Simulation summary

An isolated sheet of HfTaS2Te2 [P2/m] (thickness 1 layer) was studied in r²SCAN+rVV10, where its mean density of states in a window of roughly ±0.2 eV centred on E$_F$ equals 0.510 states/eV per atom.
In on the Si site (site 2 of 2) in LaSi$_2$NbO$_8$ [I-4m2, tetragonal] (1 in 6) was studied in DFT (PBEsol) (remark: doubtful), where its substitution energy E$_{sub}$ equals 6.9 eV.
A sheet of rhombohedral Bi2Se3 [R-3m] (2 layers) was studied in DFT (PBEsol), where its theoretical E$_g$ equals 0.5 eV. Experimentally, Bi2Se3 (tetradymite-type layered, R-3m) has an optical gap of 0.63 eV (few layers, film, 3 layers, optical absorption).
A neutral Ba vacancy in HgBa [Pm-3m, cubic] (32-atom cell) was studied in DFT (PBE), where its mean density of states in a window of roughly ±0.4 eV centred on E$_F$ equals 0.849 states/eV per atom.
Within DFT (PBE), a (010) slab of Ni$_2$SiGe [Pmc2$_1$, orthorhombic] (5.7 Å film) is found to have a surface energy γ of 1.8 J/m2.
Bi on the Cd site (next to 4 Se) in Cd$_5$Se$_4$Te [Cm, monoclinic] (1 in 15) was studied in vdW-DF-cx, where its theoretical width of the largest electronic gap close to E$_F$ equals 0.828 eV and its theoretical energy gap between occupied and unoccupied states equals 0.000 eV. In the lab, CdSe0.8Te0.2 (alloy, P63mc) shows a band gap of 1.56 eV (film, optical absorption).
The (110) surface of GeSiO4 [C2221] (10.2 Å film) was studied in DFT-LDA (remark: doubtful: it includes the strain energy of another functional's geometry), where its surface energy γ equals 1.1 J/m2.
Ga4Al4Sb7As [R3m] was studied in PET-MAD-S 1.6 (machine-learned potential), where its atomic volume equals 28 Å^3/atom.
Within PBE+D3(BJ), a freestanding sheet of InSbTe$_3$ [R3m, rhombohedral] (1 layer) (remark: doubtful) is found to have an electron affinity χ of 4.5 eV.
Sb on the Ge site in zinc germanium dinitride [P3m1, trigonal] (1 in 9) was studied in r²SCAN+rVV10, where its theoretical energy gap between occupied and unoccupied states equals 0.000 eV.
Within DFT (PBE), Sb on the Sn site (site 1 of 2) in ε-Sn$_2$Au (1 in 16) is found to have a substitution energy E$_{sub}$ of 0.1 eV.
Within r2SCAN meta-GGA, CuPt-ordered In$_2$PAs [R3m, rhombohedral] is found to have a lattice parameter along the a axis of 4.246 angstrom, a c of 20.82 angstrom, a density of 5.142 g/cm^3, an average distance from each atom to its closest neighbor of 2.581 angstrom and a shortest interatomic distance of 2.560 angstrom.
Within PBE+D3(BJ), a (100) slab of sodium bismuth disulfide [Fdd2, orthorhombic] (10.2 Å film) (remark: doubtful: it includes the strain energy of another functional's geometry) is found to have a surface energy γ of 0.7 J/m2.
Within HSE06@PBE, the (100) surface of rutile GeO2 [P42/mnm] (11.2 Å film) is found to have an ionization energy of 9.7 eV.
A neutral Te vacancy (next to 3 Bi, 1 In and 2 Sb) in a sheet of InBi$_2$SbTe$_6$ (20-atom cell) was studied in DFT (PBEsol) (remark: doubtful), where its vacuum work function equals 4.6 eV.
SnGeCSi$_5$ [Cm, monoclinic] was studied in GFN1-xTB (tight binding) (remark: doubtful: the cell and its end members may not have kept one structure), where its E$_{mix}$ (ref. SnGe$_2$Si$_5$ and SnC$_2$Si$_5$, both Cm) equals 35.41 meV/atom.
Within PBE+D3(BJ), a sheet of TiSnS2Se2 [Cm] (1 layer) is found to have a formation enthalpy of -0.7 eV/atom.
Al$_4$CuRh [I422, tetragonal] was studied in PET-OMAD-S (machine-learned potential), where its atomic volume equals 15 Å^3/atom.
Within HSE06 hybrid DFT, K$_6$Cl$_5$Br [P2/m, monoclinic] is found to have a theoretical E$_g$^dir of 5.935 eV.
Within DFT (PBEsol), a freestanding sheet of Cd$_2$AsPSe$_6$ (remark: doubtful) is found to have an ionization energy of 5.8 eV.
Hf2SiGeO8 [Immm] was studied in r2SCAN meta-GGA (remark: doubtful: it includes the strain energy of another functional's geometry), where its formation enthalpy equals -3.0 eV/atom.
A (111) slab of caesium hexachlorogermanate [Fm-3m, cubic] (17.7 Å film) was studied in PET-OMat-S (machine-learned potential), where its surface energy γ equals 0.1 J/m2.
TiAl3-type Pd$_3$Ta was studied in r²SCAN+rVV10, where its mean density of states in a window of roughly ±0.2 eV centred on E$_F$ equals 0.348 states/eV per atom and its Fermi velocity averaged over the Fermi surface equals 5.495 10⁵ m/s.
GaAl$_3$PAs$_2$Sb [Cm, monoclinic] was studied in DFT (PBEsol), where its density equals 3.989 g/cm^3, its average distance from each atom to its closest neighbor equals 2.434 angstrom, its lattice parameter along the a axis equals 13.45 angstrom, its b-axis length equals 4.055 angstrom, its c equals 7.024 angstrom and its ∠(a, c) of the conventional cell equals 99.98 °.
Within AM05, Cd on the Mg site in SnMg$_4$SiO$_8$ [F-43m, cubic] (1 in 8) (remark: doubtful: it includes the strain energy of another functional's geometry) is found to have a substitution energy E$_{sub}$ of 3.8 eV.
Within SCAN, CaPd2Si2 [I4/mmm] is found to have a mean density of states in a window of roughly ±0.4 eV centred on E$_F$ of 0.483 states/eV per atom.
Ag$_4$MgLi$_3$ [Im-3m, cubic] was studied in PET-OMat-S (machine-learned potential), where its incompressibility equals 46 GPa.
Within r2SCAN meta-GGA, F on the O site (site 2 of 3) in AlMnO$_3$ [P-1, triclinic] (1 in 18) is found to have a M$_{tot}$ per cell of 1 μ_B and a largest single-site spin moment (m$_{max}$) of 3.951 μ_B.
Al$_4$AsPSb$_2$ [Pm, monoclinic] was studied in HSE06@PBE, where its theoretical E$_g$ equals 1.3 eV.
Al on the Si site (site 2 of 2) in GeSi$_5$N$_8$ [I-4, tetragonal] (20% Al) was studied in DFT (PBEsol), where its M$_{tot}$ per cell equals 1 μ_B and its largest single-site spin moment (m$_{max}$) equals 0.099 μ_B.
A (11-20) slab of GeSiCSn [R3m, rhombohedral] (5.6 Å film) was studied in DFT (PBE), where its vacuum work function equals 4.8 eV.
hexagonal lanthanum sesquioxide (under +1% of biaxial strain in the (0001) plane) was studied in HSE06 hybrid DFT, where its theoretical width of the largest electronic gap close to E$_F$ equals 5.201 eV and its theoretical energy gap between occupied and unoccupied states equals 5.201 eV. Measurements on unstrained La2O3 (P-3m1) find a band gap of 5.7 eV.